Q: What does r2SCAN+rVV10 give for NiCu7 [P2/m]?
A: The density of states within about 0.4 eV of the Fermi energy is 0.417 states/eV per atom.

Task: estimate the PBEsol result for a neutral Co-on-Hf antisite (6-fold site) in Hf3Co4Si4 [Immm] (33-atom cell).
Answer: density of states within about 0.4 eV of the Fermi energy 0.698 states/eV per atom, near-EF spin polarization -3.64 %, total magnetic moment per cell 1.511 μB and maximum atom-resolved spin moment 0.979 μB

Task: estimate the vdW-DF3-opt2 result for monoclinic Y2ScAlO6 [P21/c].
Answer: hole conductivity effective mass (directional harmonic mean) 1.063 m0

Q: What does r2SCAN+SOC give for an indium dopant on a scandium site (site 1 of 2) in monoclinic Sc3SiS2 [C2/m] (sublattice concentration 1/15)?
A: The substitution energy E_sub is 3.48 eV.

Task: estimate the r2SCAN result for the (010) facet of monoclinic LaCrOSe2 [C2/m] (7.7 Å thick film).
Answer: ionisation energy 3.63 eV

Task: estimate the PBEsol result for K substituting for Sr (16-fold site) in Sr3Ag11 [C2/m] (1 in 6) (remark: doubtful).
Answer: substitution energy E_sub 1.53 eV

Q: What does HSE06 give for a (100)-cut slab of Cu5Zn2Al (film thickness ca. 7 Å, Miller indices {110} referred to the underlying tetragonal lattice)?
A: The work function Φ is 4.29 eV.

Q: What does r2SCAN give for orthorhombic Cd8S5SeTe2 [Pmm2]?
A: The volume is 28.2 Å3/atom.

Task: estimate the r2SCAN result for tetragonal PtS [P42/m].
Answer: volume 17.2 Å3/atom
When PtS (P42/mmc) is measured, the volume is 18.36 Å³/atom (diffraction).

Task: estimate the MACE-MPA-0 (machine-learned potential) result for orthorhombic Ti4NiAl7 [Immm].
Answer: polycrystalline shear modulus in the Voigt-Reuss-Hill approximation 77.78 GPa, Hill-averaged Young's modulus 195.8 GPa, Poisson's ratio (Hill) 0.259, longitudinal wave speed cL in a polycrystal 7.757 km/s, vt (polycrystal) 4.426 km/s and elastic Debye temperature θD 589.9 K

Task: estimate the r2SCAN result for Ni2SiO4 spinel.
Answer: maximum atom-resolved spin moment 1.683 μB
Measurements on Ni2SiO4 (Pnma) find an ordered moment of 2.08 μB (for Ni, 2 K, neutron powder diffraction).

Task: estimate the r2SCAN result for an aluminum dopant on an arsenic site in tetragonal BaTaRuAs2 [I-4m2] (sublattice concentration 1/10).
Answer: unit-cell edge length c 14.20 angstrom, avg. dopant–NN distance (4 neighbors) 2.573 angstrom and volume change per atom 0.316 %